Computed values

formula & space group & system & experiment & functional & remark & result \\
\hline
La$_2$Rb$_2$S$_3$ & R-3m, No. 166 & - & - & r2SCAN+rVV10 & - & density 3.76 g/cm³; energy above competing phases 30 meV/atom; cohesive energy 4.69 eV/atom; states at Fermi level 0.37 per eV per atom \\
Be2SiS2Br4 & Ibam & (100) surface & - & r2SCAN & - & ionization energy 6.5 eV \\
Mg$_2$Ca$_6$Sb$_2$Te$_5$ & R-3m, No. 166 & neutral point defect V$_\text{Te}$ & - & r2SCAN+rVV10 & - & change of the net moment by a vacancy 0.00 μB \\
Hf$_2$PdTe$_4$ & P-3m1, No. 164 & - & - & r2SCAN+rVV10 & - & volume 26 Å³ per atom \\
Ni$_2$Co & Cmcm, No. 63 & - & - & r2SCAN & - & density 9.23 g/cm³; energy above competing phases 18 meV/atom; cohesive energy 4.68 eV/atom; states at Fermi level 0.91 per eV per atom \\
(10-17) V$_5$B$_{12}$ surface & R-3m, No. 166 & - & - & r2SCAN & - & work function 4.5 eV \\
MoO3 & Pbcn & - & MoO3 (Pnma): volume = 12.69 Å³/atom (diffraction) & HSEsol & - & volume 13 Å³ per atom \\
TaPb$_2$S$_2$ & P6$_3$/mmc, No. 194 & - & - & vdW-DF3-opt2 & - & density 9.26 g/cm³; energy above competing phases 44 meV/atom; states at Fermi level 0.43 per eV per atom \\
AsTe$_3$ & R-3m, No. 166 & - & - & r2SCAN+rVV10 & - & volume 30 Å³ per atom \\
La4Ta2O11 & P42/n & - & - & HSE06 & - & calculated least direct gap 5.37 eV; calculated band gap with spin-orbit coupling 5.36 eV \\
Sr$_3$GeO$_6$ & Cmc2$_1$, No. 36 & - & - & r2SCAN+rVV10 & - & hole self-trapping energy 0.96 eV; depth of the self-trapped hole's level 2.32 eV \\
Sr2CdWO6 & P21/c & - & - & r2SCAN+rVV10 & - & bulk modulus 142 GPa \\
BaSi$_2$S$_5$ & Fd-3m, No. 227 & - & - & HSE06 & - & calculated band gap 3.7 eV \\
2H-TaTe$_2$ & - & - & - & r2SCAN+rVV10 & - & formation energy -0.4 eV per atom \\
(110) In$_7$ZnPd$_6$Rh$_2$ surface & Fd-3m, No. 227 & - & - & RPBE & - & adsorption energy of H by RPBE -0.16 eV \\
Ho2Pt & I4/mcm & - & - & r2SCAN & 4f moments left out & magnetic moment 0.0 μB per atom \\